Calculated properties

LiPb4MnTa5S11 (space group R3m)
functional: r2SCAN+rVV10
remark: the magnetic order is undecided
largest atomic moment: 3.84 μB
magnetisation: 0.00 T
size of the spin polarisation at Fermi level: 0.00 %

TaNb3C4 (space group Cmmm)
functional: r2SCAN
bulk modulus: 319 GPa

Co₄Mn₂GeSi (space group P4/mmm)
functional: r2SCAN
magnetic moment: 1.25 μB/atom

Ti₇K₇SbTe₁₃ (space group P1)
functional: r2SCAN
computed band gap: 0.19 eV

Y2Ni2O5 (space group Cmcm)
functional: r2SCAN+U
formation energy: -2.60 eV/atom

CoHf₂SrP₄ (space group P2₁/m)
functional: r2SCAN
remark: the magnetic order is undecided
magnetic moment: 0.06 μB/atom

Tc₂Ti₃ZrSr₆O₁₈ (space group I4)
functional: r2SCAN+U
magnetic moment: 0.00 μB/atom

monoclinic tridymite (SiO₂) (space group Cc)
functional: PBE0
computed least direct gap: 8.20 eV
density: 2.16 g/cm³
energy above competing phases: -374 meV/atom
experiment: SiO2 (P42/mnm): optical gap = 8.75 eV (single crystal, 290 K, optical absorption threshold); SiO2 (hexagonal quartz-like): density = 2.65 g/cm³

RuGd₂O₅ (space group P2₁/c)
functional: r2SCAN
density: 8.56 g/cm³

Cu8Bi (space group C2/m)
functional: r2SCAN
formation energy: 0.02 eV/atom

CuTa₂B₂ (space group P2/c)
functional: r2SCAN
volume: 11.4 Å³/atom

Na2Ba9Ni4O18 (space group P321)
functional: r2SCAN
formation energy: -2.10 eV/atom